Within r2SCAN, InGa$_6$As$_5$Bi$_2$ (space group Imm2, #44) (+2.25% (001) biaxial strain) is found to have a length of lattice vector a of 4.253 angstrom, a lattice constant b of 4.285 angstrom, a c lattice constant of 40.84 angstrom, a mass per unit volume of 5.914 g/cm^3, an average nearest-neighbor distance of 2.562 angstrom and a minimum first-shell distance around As of 2.513 angstrom.
Within r2SCAN, rutile GeO$_2$ is found to have a calculated bandgap energy of 2.3 eV. When it is measured, the band gap is 4.68 eV (rutile).
Within PET-OMat-S (machine-learned potential), intermetallic Mn$_3$Au$_5$ (space group P4/mmm, #123) is found to have a bulk modulus B$_0$ of 116 GPa.
Within r2SCAN, chalcopyrite LiInS$_2$ (space group I$\bar{4}$2d, #122) is found to have a V/N of 23 Å³ per atom. In the lab, LiInS2 (Pna21) shows a volume of 22.43 Å³/atom (diffraction).
intermetallic W$_2$Rh$_2$CoAl$_5$ (space group P1, #1) (ordered variant in P1) was studied in optPBE-vdW, where its DOS within ~0.4 eV of E$_F$ equals 0.457 states/eV per atom.
A15 V$_3$Sb was studied in PBEsol, where its V/N equals 15 Å³ per atom. In the lab, V3Sb (Pm-3n) shows a volume of 15.07 Å³/atom (diffraction).
intermetallic CaPbSn$_4$ (space group Immm, #71) was studied in r2SCAN, where its mass per unit volume equals 7.163 g/cm^3, its average nearest-neighbor distance equals 3.155 angstrom, its length of lattice vector a equals 5.297 angstrom, its lattice constant b equals 6.554 angstrom, its c lattice constant equals 9.645 angstrom and its mean distance d$_{avg}$ of the 10 nearest atoms from the Pb site equals 3.427 angstrom.
Ni3AuN (space group Pm-3m, No. 221) was studied in SevenNet-0 (machine-learned potential), where its formation energy from the elements equals 0.0 eV/atom.
Within PBEsol, Cd$_3$ZnS$_3$Te (space group P3m1, #156) (-1% axial strain in the [11$\bar{2}$0] direction) is found to have an energy relative to the unstrained structure of 0.327 meV atom⁻¹ and an axial stress under uniaxial loading (tensile positive) of -0.416 GPa.
LiTePSe (space group R3m, #160) was studied in PET-MAD-S 1.6 (machine-learned potential) (remark: without LO-TO splitting), where its highest phonon wavenumber at q = 0 (without LO–TO splitting) equals 367 cm⁻¹.
lead tin zinc selenide (PbSnZn$_2$Se$_4$) (space group R3m, #160) was studied in mBEEF, where its DOS within ~0.2 eV of E$_F$ equals 0.062 states/eV per atom.
Within HSE06, Ba$_3$RhC$_3$N$_3$ (space group P6$_3$/m, #176) is found to have a calculated direct gap E$_g$,dir of 1.562 eV.
PuSe2 (space group P4/nmm) was studied in TASK, where its magnetization M equals 1.7 Bohr magnetons per atom.
intermetallic Ca$_8$Ir (space group Fm$\bar{3}$m, #225) was studied in PBEsol, where its isotropic aggregate V$_P$ equals 3.548 km s⁻¹, its v$_t$ (polycrystal) equals 1.911 km s⁻¹ and its Debye temperature Θ$_D$ from the average sound velocity equals 190.1 K.
cadmium zinc sulfide (Cd$_2$Zn$_5$S$_7$) (space group R3m, #160) was studied in r2SCAN, where its length of lattice vector a equals 3.893 angstrom, its c lattice constant equals 67.60 angstrom, its mass per unit volume equals 4.358 g/cm^3 and its average nearest-neighbor distance equals 2.355 angstrom.
Within HSE06, BaAg$_2$TiSSe$_3$ (space group Cm, #8) is found to have a calculated bandgap energy of 1.2 eV.
lead aluminum niobium oxide (Pb$_2$AlNbO$_6$) (space group Fm$\bar{3}$m, #225) was studied in r2SCAN, where its hole eff. mass (directional harmonic avg.) equals 0.454 m_0, its G$_{Hill}$ equals 99.56 GPa, its aggregate Young's modulus Y (VRH) equals 254.2 GPa, its C$_{11}$ equals 294.7 GPa and its C$_{12}$ equals 137.1 GPa.
nickel oxide (NiO$_2$) (space group Fm$\bar{3}$m, #225) was studied in RPA@r2SCAN, where its formation energy from the elements equals -0.2 eV/atom.
intermetallic TaRu$_5$Al$_4$ (space group P4/mmm, #123) was studied in r2SCAN, where its formation energy from the elements equals -0.7 eV/atom.
Within r2SCAN, intermetallic PtAg$_3$ (space group Pm$\bar{3}$m, #221) (under an applied pressure of 4 GPa) is found to have a calculated bandgap energy of 0.0 eV.
Within r2SCAN, In$_2$GaPBi$_2$ (space group I$\bar{4}$m2, #119) is found to have a DOS within ~0.2 eV of E$_F$ of 0.041 states/eV per atom.
scandium tin selenide (Sc$_5$SnSe$_4$) (space group I4/m, #87) was studied in PBEsol, where its calculated bandgap energy equals 0.0 eV.
Within PET-MAD-S 1.6 (machine-learned potential), intermetallic TaV$_7$ (space group I4/mmm, #139) is found to have a G$_{Hill}$ of 30.43 GPa, an aggregate Young's modulus Y (VRH) of 85.19 GPa, a C$_{11}$ of 183.0 GPa, a C$_{12}$ of 134.4 GPa, a C$_{13}$ of 108.7 GPa and a C$_{33}$ of 205.1 GPa.
Within optB88-vdW+SOC, Pb2FeAsO6 (space group Fm-3m) (remark: not the ground state) is found to have a highest spin magnetic moment among all atomic sites of 3.899 μB and a largest magnitude of the atomic orbital moment μ$_L$ of 0.026 μB.